Simulation summary

With r2SCAN+D3(BJ), we obtain for the (001) face of hafnium(IV) sulfide (HfS2) [Fd-3m] (d_slab = 10.2 Å) an IP of 6.09 eV.

Calculations on Pb substituting for Sb (next to 2 Se and 4 Te) in Ge2Sb2SeTe4 [Cm] (1 in 8) with r²SCAN yield a calculated HOMO-LUMO gap of 0.000 eV.

With WC, we obtain for the (001) face of Hf4TaN4 [I4/m] (d_slab = 6.8 Å) a work function φ of 2.62 eV.

With r²SCAN, we obtain for the (10-10) face of Ba2Cu6P3 [P-62m] (d_slab = 6.7 Å) a γ_surf of 0.64 J m⁻².

With r2SCAN+SOC, we obtain for the (100) face of BaPd2SnSb [P4/nmm] (d_slab = 4.7 Å) a work function φ of 3.65 eV.

Calculations on the point defect Zn_Al (site 3 of 3) in Ca2Ag4Al5 [Fmmm] (substituted fraction x = 1/15) with r²SCAN yield an energy of substitution of 0.01 eV.

With PBEsol, we obtain for the (10-10) face of IrCo5 [P-62m] (d_slab = 3.8 Å) a γ_surf of 2.87 J m⁻².

In the lab, CoGe (P213) shows a band gap of 0 eV (metallic, no gap). Calculations on cobalt monogermanide (CoGe) [Pnma] with optB86b-vdW yield a calculated bandgap of 0.00 eV.